At the DFT (PBEsol) level, orthorhombic Pb4 Pt1 (space group Ccce) shows a volume per atom of 26.8 Å3/atom. Measurements on Pb4 Pt1 (P4/nbm) find a volume of 26.55 Å³/atom (diffraction).

According to SevenNet-l3i5 (machine-learned potential), trigonal Hf1 N3 Ti1 Zr1 (space group P3m1) (remark: without LO-TO splitting) has a maximum zone-center phonon frequency (no LO-TO splitting) of 551 cm⁻¹.

According to hybrid DFT (HSE06), KLaCrO3 (space group C2) (+1.6% biaxial strain in the (001) plane) has a largest local spin magnetic moment μ_spin of 2.765 μ_B.

At the GW (G₀W₀@LDA) level, trigonal Ag1 Cl3 K2 (space group P-3m1) shows a calculated E_gap of 4.97 eV.

According to r2SCAN+rVV10, LiSc2Ga2 (space group P4/mbm) (+2.4% biaxial strain in the (100) plane) (remark: doubtful: the k-mesh, or the interpolation on it, may be too coarse) has an average DOS within approximately ±0.2 eV of the Fermi level of 0.712 states/eV per atom.

At the DFT (LDA) level, w-BN (space group P63mc) (at 2 GPa) shows a wavenumber of the lowest-lying optical phonon at the Brillouin zone centre (negative if imaginary) of 475.2 cm⁻¹, a direction-averaged optical dielectric constant of 4.569, a directionally averaged long-wavelength refractive index of 2.138 and a ne − no of 0.035. Measurements on BN (F-43m) at ambient pressure find an electronic permittivity of 4.46. Measurements on BN (hexagonal layered (hBN), P63/mmc) at ambient pressure find a size of the birefringence of 0.9 (single crystal, at 250 nm, optically negative, imaging spectroscopic ellipsometry). Measurements on BN (phase not stated) at ambient pressure find a refractive index of 2.1.

According to PBE+D3(BJ), 1T-TiSe2 (space group P-3m1) (-0.5% biaxial strain in the (0001) plane) has a wavenumber of the lowest-lying optical phonon at the Brillouin zone centre (negative if imaginary) of 140.4 cm⁻¹.

According to DFT (PBE), ZrMoN2 (space group R-3m) (+0.75% biaxial strain in the (10-10) plane) has a calculated E_gap of 0.00 eV.